* trigonal MgZn2O3 (P3m1), +1.5% biaxial strain in the (0001) plane: DFT (PBE) volume 13 Å³/atom
* LuTiSeO6 (P312): MACE-MPA-0 (machine-learned potential) volume 12 Å³/atom
* trigonal GeSi4C5 (P3m1): DFT (PBE) volume 11 Å³/atom
* orthorhombic CaMgAsI (Pmm2), +2% biaxial strain in the (001) plane: AM05 volume 37 Å³/atom
* MgY2NiAu (Cmmm): DFT (PBEsol) volume 21 Å³/atom
* SrPbZrTiO6 (F-43m), +3.6% biaxial strain in the (001) plane: DFT (PBE) volume 14 Å³/atom
* orthorhombic RuTiS4 (Cmmm), at 2.5 GPa: DFT (PBEsol) volume 18 Å³/atom
* Au: DFT (PBEsol) volume 17 Å³/atom [experimental value: volume 16.88 Å³/atom (293 K, diffraction)]
* Pt6Si2Ge (P-6): MACE-MPA-0 (machine-learned potential) volume 15 Å³/atom
* orthorhombic Zr3Ti5Si8 (Pmm2), at 2 GPa: DFT (r2SCAN) volume 16 Å³/atom
* monoclinic BiSbSeTe2 (P21/m), -2.4% uniaxial strain along [100]: PBE+D3(BJ) volume 31 Å³/atom
* monoclinic TiMoN2 (C2/m): PET-MAD-S 1.6 (machine-learned potential) volume 10 Å³/atom
* rutile RuO2, -2.4% biaxial strain in the (001) plane: DFT (r2SCAN) volume 10 Å³/atom [experimental value: unstrained RuO2 (P42/mnm): volume 10.46 Å³/atom (diffraction)]
* Al5BN6 (R3), +0.5% biaxial strain in the (0001) plane: DFT (PBEsol) volume 10 Å³/atom
* CoPd (R-3m), -0.5% uniaxial strain along [0001]: DFT (PBEsol) volume 13 Å³/atom
* monoclinic Ta3NbO10 (Pm): PET-MAD-S 1.6+D3(BJ) (machine-learned potential) volume 14 Å³/atom
* 2H delafossite CuGaO2: PET-OMAD-S (machine-learned potential) volume 11 Å³/atom [experimental value: CuGaO2 (R-3m): volume 11.32 Å³/atom (diffraction)]
* trigonal Mo4SSe7 (P3m1): PBE+D3(BJ) volume 19 Å³/atom
* hexagonal W3AlC2 (P63/mmc), -2.4% uniaxial strain along [0001]: PET-OMAD-S (machine-learned potential) volume 12 Å³/atom
* tetragonal Fe9Co5Ni2 (P4/mmm): DFT (PBEsol) volume 11 Å³/atom
* HfZr2TiO8 (P-42m), at 5 GPa: DFT (PBEsol) volume 10 Å³/atom
* tetragonal CeVO4 (I41/amd), +1.6% biaxial strain in the (100) plane: DFT (PBE) volume 15 Å³/atom [experimental value: unstrained CeVO4 (I41/amd): volume 14.83 Å³/atom (diffraction)]
* orthorhombic BaTiO3, -0.8% uniaxial strain along [100]: DFT (PBE) volume 14 Å³/atom [experimental value: unstrained BaTiO3 (Amm2): volume 12.85 Å³/atom (diffraction)]
* orthorhombic AlTa2C3 (Cmcm): DFT (LDA) volume 10 Å³/atom
* trigonal CdZnSSe (P3m1): PET-MAD-S 1.6+D3(BJ) (machine-learned potential) volume 24 Å³/atom
* tetragonal MnFePd3Ni3 (P-4m2), -1.6% biaxial strain in the (100) plane: DFT (PBEsol) volume 12 Å³/atom
* hexagonal YAlO3, -1.6% uniaxial strain along [1-100]: DFT (PBEsol) volume 12 Å³/atom [experimental value: unstrained YAlO3 (P63/mmc): volume 12.34 Å³/atom (diffraction)]
* YP (Fm-3m): DFT (LDA) volume 21 Å³/atom [experimental value: volume 22.69 Å³/atom (diffraction)]
* trigonal Cs4RuPtF12 (P-3m1): SevenNet-l3i5 (machine-learned potential) volume 20 Å³/atom
* PbZnTe2 (R-3m): DFT (PBEsol) volume 28 Å³/atom
* trigonal GePbC2 (P3m1): DFT (LDA) volume 14 Å³/atom
* orthorhombic Al2GaNAs2 (Immm), at 2 GPa: DFT (r2SCAN) volume 15 Å³/atom